First-principles data

SevenNet-l3i5+D3(BJ) (machine-learned potential) gives KRbIn₂As₂O (space group Cm, no. 8) a volume per atom of 26.4 Å³ per atom.

rVV10 predicts that LaPtI (space group P3̄m1, no. 164) has a volume per atom of 33.2 Å³ per atom.

r2SCAN+SOC gives Ti₂GeN (space group P6₃/mmc, no. 194) a volume per atom of 12.7 Å³ per atom.

r2SCAN+SOC gives Cu₂Al₃ (space group I4/mmm, no. 139) a volume per atom of 13.8 Å³ per atom.

hybrid DFT (HSE06) predicts that Fe₂Co₃Ge (space group P3̄m1, no. 164) (-1% uniaxial strain parallel to [0001]) has a volume per atom of 11.7 Å³ per atom.

DFT (r2SCAN) gives Pt₃Au₂Cu (space group P3̄m1, no. 164) (-1% uniaxial strain parallel to [11̄00]) a volume per atom of 15.4 Å³ per atom.

SevenNet-l3i5 (machine-learned potential) gives rutile MoO2 (space group P42/mnm) a volume per atom of 12.2 Å³ per atom. As measured, MoO2 (P42/mnm) has a volume of 11.02 Å³/atom (diffraction).

SevenNet-0 (machine-learned potential) gives Ga₄AsBi₃ (space group I4̄2m, no. 121) a volume per atom of 30.7 Å³ per atom.

PET-OMAD-S (machine-learned potential) predicts that ordered In₀.₁₂₅Al₀.₈₇₅N (space group P3m1, no. 156) has a volume per atom of 11.1 Å³ per atom.

MACE-MPA-0+D3(BJ) (machine-learned potential) predicts that Tl2Ga2S3Te (space group P3m1) has a volume per atom of 27.2 Å³ per atom.

AM05 gives ordered Ta₀.₅Nb₀.₅Mo (space group C2/m, no. 12) a volume per atom of 16.3 Å³ per atom.

r2SCAN+D3(BJ) gives CsNbO3 (space group R3m) a volume per atom of 15.1 Å³ per atom. Experiment gives CsNbO3 (P21/c) a volume of 18.67 Å³/atom (diffraction).

mBEEF predicts that Ba3GeS3O2 (space group Cmm2) has a volume per atom of 26.8 Å³ per atom.

BLYP predicts that AlAsO₄ (space group F4̄3m, no. 216) has a volume per atom of 20.9 Å³ per atom. In the lab, AlAsO4 (P3121) shows a volume of 13.63 Å³/atom (293 K, diffraction).

rVV10 gives LuFBr₂ (space group Immm, no. 71) a volume per atom of 27.3 Å³ per atom.

BEEF-vdW predicts that Sc₂AlN₃ (space group Immm, no. 71) (under an applied pressure of 6 GPa) has a volume per atom of 10.3 Å³ per atom.

PET-OMAD-S (machine-learned potential) predicts that BAl2N3 (space group Cmc21) has a volume per atom of 8.7 Å³ per atom.

MACE-MPA-0 (machine-learned potential) predicts that MgTlO₆I (space group P312, no. 149) (under an applied pressure of 12 GPa) has a volume per atom of 11.7 Å³ per atom.

DFT (r2SCAN) gives YGaV₂O₈ (space group I4̄, no. 82) a volume per atom of 10.8 Å³ per atom.

DFT (r2SCAN) predicts that InGa₅B₂N₈ (space group R3m, no. 160) has a volume per atom of 10.5 Å³ per atom.

hybrid DFT (HSE06) gives CaCu₂Sn₂ (space group C2/m, no. 12) (-0.5% uniaxial strain parallel to [001]) a volume per atom of 21.4 Å³ per atom.

DFT (r2SCAN) predicts that MnCo₄ (space group I4/m, no. 87) (remark: doubtful) has a volume per atom of 11.5 Å³ per atom.

hybrid DFT (HSE06) predicts that ScPtPd₂ (space group P4/mmm, no. 123) has a volume per atom of 15.7 Å³ per atom.

PET-OMat-S (machine-learned potential) predicts that SrRu2SiP (space group I4mm) has a volume per atom of 18.2 Å³ per atom.

SevenNet-l3i5+D3(BJ) (machine-learned potential) predicts that SrSiSO₆ (space group P312, no. 149) has a volume per atom of 11.1 Å³ per atom.

hybrid DFT (HSE06) predicts that SrPt₃Sn₂ (space group P6/mmm, no. 191) has a volume per atom of 21.2 Å³ per atom.

PET-OMAD-S (machine-learned potential) gives Al2InP3 (space group P6322) (-3.6% biaxial strain in the (10-10) plane) a volume per atom of 17.0 Å³ per atom.

rMS-RPBEl gives PbSe₂ (space group I4/mcm, no. 140) a volume per atom of 27.7 Å³ per atom.

DFT (PBEsol) gives AlNbO₄ (space group P2₁/c, no. 14) a volume per atom of 10.3 Å³ per atom.

hybrid DFT (HSE06) predicts that Cs₂KRbAu₂P₂ (space group Pm, no. 6) (under an applied pressure of 4 GPa) has a volume per atom of 28.6 Å³ per atom.

DFT (r2SCAN) predicts that TiAlC₂ (space group P4/mmm, no. 123) has a volume per atom of 10.0 Å³ per atom.

SevenNet-l3i5 (machine-learned potential) predicts that LiInSe₂ (space group I4₁/amd, no. 141) has a volume per atom of 22.6 Å³ per atom.